Simulation summary

With DFT (LDA), we obtain for MgCr4O8 [F-43m] (remark: doubtful) a density of states within about 0.4 eV of the Fermi energy of 0.508 states/eV per atom and a spin polarization near the Fermi level of 99.73 %. Measurements on unstrained C (graphite, P63/mmc) find a = 2.46, c = 6.67 Å. Measurements on unstrained C (hexagonal diamond (lonsdaleite, 2H), P63/mmc) find a density of 3.52 g/cm³ (theoretical density from lattice constants). With r²SCAN+rVV10, we obtain for graphite (carbon) [P6_3/mmc] (+2% equibiaxial strain in (0001)) an a-axis length of 2.505 Å, a c of 6.694 Å, a theoretical density of 2.194 g/cm3, a mean nearest-neighbour (NN) spacing of 1.446 Å, a minimum distance from C to its nearest neighbors of 1.446 Å and a d_max from C to its first coordination shell of 1.446 Å. Calculations on chalcopyrite copper gallium diselenide [I-42d] ((001) biaxial strain, ε_∥ = +3%, ε_⊥ = 0) with MACE-MPA-0 (machine-learned potential) yield a strain energy E_s of 15.11 meV/atom and a mean biaxial stress (tension positive) of 3.305 GPa. Calculations on GeSiCSn [Cm] with DFT-PBE yield a density of states within about 0.4 eV of the Fermi energy of 0.183 states/eV per atom. Calculations on Ti2O3 [R-3c] with DFT (LDA) yield a lowest zone-center optical phonon frequency (negative if imaginary) of 219.3 cm^-1. Calculations on Na2InCl3 [P-3m1] with PET-OMAD-S (machine-learned potential) yield an elastic constant C44 of 16.43 GPa. With DFT-PBEsol, we obtain for MoAg [Cmmm] (+0.8% equibiaxial strain in (001)) a d_max from Ag to its first coordination shell of 2.924 Å and an out-of-plane strain normal to (001) of -0.813 %. With DFT-PBEsol, we obtain for ZrTa2Mo3C6 [P2/m] (+0.8% biaxial strain in the (001) plane) an a-axis length of 5.466 Å, a cell length b of 3.146 Å, a c of 7.630 Å, a theoretical density of 10.29 g/cm3, a mean nearest-neighbour (NN) spacing of 2.182 Å and a minimum distance from C to its nearest neighbors of 2.163 Å. Calculations on ScAl3O6 [R-3] with MACE-MPA-0+D3(BJ) (machine-learned potential) yield an elastic constant C44 of 75.14 GPa. Experiment gives TaAl3 (I4/mmm) a volume of 15.75 Å³/atom (293 K, diffraction). Calculations on D022 tantalum trialuminide [I4/mmm] with RPBE yield a mean atomic volume of 16 Å³ per atom. Calculations on HfRe2 [P6_3/mmc] (-0.75% equibiaxial strain in (0001)) with DFT-PBEsol (remark: without LO-TO splitting) yield a top zone-centre optical mode of 262 cm^-1. With DFT-PBEsol, we obtain for TiMo [Cmmm] (shear strain of +1.12% between the [100] and [010] directions) a density of states within about 0.2 eV of the Fermi energy of 1.144 states/eV per atom, an average band velocity magnitude at E_F of 4.627 10⁵ m/s, a strain energy E_s of 0.294 meV/atom and a stress in shear of 0.560 GPa. With PET-OMat-S (machine-learned potential), we obtain for CrW2CN2 [Amm2] a mean atomic volume of 10 Å³ per atom. When unstrained SiC (6H, P63mc) is measured, the band gap is 2.9 eV. Calculations on silicon carbide (SiC) [P-6m2] (uniaxial [1-100] strain of -1%) with GFN1-xTB (tight binding) yield a calculated energy band gap of 2.3 eV. Calculations on ordered InTe0.75S0.25 [Cmmm] (+0.8% equibiaxial strain in (001)) with HSE06@PBE yield a calculated minimum direct band gap of 0.581 eV. With DFT-r2SCAN, we obtain for hcp magnesium [P6_3/mmc] (under 1 GPa) a density of states within about 0.2 eV of the Fermi energy of 0.378 states/eV per atom, a direction-averaged Drude plasma frequency of 7.393 eV, an intraband plasma frequency ω_p (E ∥ ab) of 7.168 eV, a free-carrier plasma energy in the c direction of 7.824 eV, a (ρλ)_avg over directions of 10.39 10⁻¹⁶ Ω m² and an ab-plane ρ × λ of 10.86 10⁻¹⁶ Ω m².